Computed values

## Hf3SiO8 in P2/m
B3LYP results
calculated band gap E_g: 4.90 eV

## ordered GaSe0.75S0.25 in P3m1, no. 156
LDA results
calculated band gap E_g: 0.90 eV

## Nb4TiCN4 in R3m, no. 160
GGA-PBEsol results
calculated band gap E_g: 0.00 eV

## CdHgTe2 in P3m1
r²SCAN results
calculated band gap E_g: 0.23 eV

## Au2In6Bi in P-3m1, no. 164
PBE+D3(BJ) results
calculated band gap E_g: 0.00 eV

## YSc4N5 in I4/m, -2% biaxial strain in the (110) plane
HSE results
calculated band gap E_g: 0.81 eV

## Ti2Nb3VN6 in P3m1
rev-vdW-DF2 results
calculated band gap E_g: 0.00 eV

## tetragonal perovskite PbTiO3, -0.5% biaxial strain parallel to (001)
GW (G0W0 from LDA) results
calculated band gap E_g: 3.50 eV

## ordered Ge0.25Si0.75O2 in P3, no. 143
HSE06+D3(BJ) results
calculated band gap E_g: 6.61 eV

## h-BN in P63/mmc, +2.25% shear strain between [11-20] and [1-100]
non-SCC DFTB+LJ (tight binding) results
calculated band gap E_g: 3.40 eV
expt.: unstrained BN (hexagonal (hBN), P63/mmc): optical gap 5.9 eV (electron energy loss spectroscopy)

## BaAl2HfO6 in P4/mmm
LDA results
calculated band gap E_g: 2.03 eV

## CdHg3I8 in P-42m
HSE06@PBE results
calculated band gap E_g: 2.14 eV

## TaCuS2 in P63mc, no. 186, ε_biax = +3% in the (0001) plane, all other strains zero
r²SCAN results
calculated band gap E_g: 0.00 eV

## ordered MoTe1.5S0.5, two-dimensional (2D) nanosheet, both in-plane lattice constants changed by +1.2%
r²SCAN results
calculated band gap E_g: 0.98 eV

## Na2TaNbO6 in Amm2, no. 38
HSE06@PBE results
calculated band gap E_g: 5.81 eV

## Ga5InN6 in C2/m, no. 12
LDA results
calculated band gap E_g: 0.55 eV